Simulation summary

[PET-OMat-S (machine-learned potential)] MnZn3SeTe3 in Amm2, at 2 GPa: volume = 27.3 Å³/atom
[PET-OMat-S (machine-learned potential)] scheelite-type YCrO4, (001) in-plane biaxial strain of +2%: volume = 12.3 Å³/atom [experiment: unstrained YCrO4 (I41/amd): volume 13.17 Å³/atom (diffraction)]
[LAK] HfTiNb2N4 (hafnium titanium niobium nitride) in P2/m, (001) in-plane biaxial strain of +1.5%: volume = 11.1 Å³/atom
[DFT-PBEsol] HfSi2N4 in R3m: volume = 10.1 Å³/atom
[PBE+U] HfTi3O8 (hafnium titanium oxide) in Immm: volume = 11.4 Å³/atom
[DFT-PBE] cubic SnHfO3, at p = 3 GPa: volume = 14.1 Å³/atom
[MACE-MPA-0 (machine-learned potential)] In5NP2As2 in R3m: volume = 25.4 Å³/atom
[DFT-PBE] α-CsCrCl3 in P63/mmc, spins ferromagnetic: volume = 29.4 Å³/atom [experiment: CsCrCl3 (P63mc): volume 28.38 Å³/atom (diffraction)]